mBEEF run on sphalerite-type CdSe finished: volume = 29.3 Å³ per atom [measured: CdSe (P63mc): volume 28.05 Å³/atom (diffraction)]
GGA-PBEsol run on MoS3 (P63) finished: calculated band gap = 0.19 eV
DFT-LDA run on Mg2OS (Pmmn), +1.6% biaxial strain in the (001) plane, other dimensions held finished: calculated smallest direct gap = 2.873 eV
SevenNet-l3i5 (machine-learned potential) run on YScTa (I4mm) finished: energy of formation = 0.27 eV per atom
SCAN run on rhombohedral PtRaBr6 (R-3m, rhombohedral) (remark: doubtful: it includes the strain energy of another functional's geometry) finished: energy of formation = -1.30 eV per atom
HSE run on orthorhombic Au2Nb5Ta3 (Amm2, orthorhombic), external pressure of 2 GPa finished: calculated band gap = 0.00 eV
r²SCAN run on tetragonal Mg5S4Te (I-4m2, tetragonal) finished: energy of formation = -1.51 eV per atom
AFQMC run on trigonal Ag2SrS2 (P-3m1, trigonal) finished: cohesive energy = 3.705 eV/atom
HSE06+D3(BJ) run on tetragonal VNb3Se2 (P4mm, tetragonal) finished: calculated band gap = 0.00 eV
r²SCAN run on rhombohedral GaZr2C (R3m, rhombohedral) finished: volume = 17.0 Å³ per atom
LDA (VWN) run on tetragonal VTi2Si2 (P4/mbm, tetragonal), +1% axial strain along [110] at fixed cross-section finished: density of states within about 0.2 eV of the Fermi level = 0.572 states/eV per atom
r²SCAN run on monoclinic Li2B2STe2Se (C2, monoclinic) finished: mean electron mass = 0.42 electron masses
GGA-PBEsol run on CsPbTlCl6 (P312), +2% biaxial strain in the (11-20) plane, other dimensions held finished: energy relative to the unstrained cell = 2.206 meV/atom, mean in-plane stress, positive in tension = 0.454 GPa
PET-OMAD-S (machine-learned potential) run on tetragonal GaPt2Sc (P4/mmm, tetragonal) finished: lowest optical phonon at the zone centre (negative if imaginary) = 81.75 cm⁻¹
HSE06@PBE run on tetragonal Al2GaN3 (I-4m2, tetragonal), -3% (001) biaxial strain finished: calculated smallest direct gap = 4.728 eV [measured: Al2GaN3 (alloy, P63mc): band gap 4.87 eV (film, optical transmittance and reflectance)]
GGA-PBEsol run on tetragonal GaCu2TiLa (I-4m2, tetragonal) finished: lowest optical phonon at the zone centre (negative if imaginary) = 110.3 cm⁻¹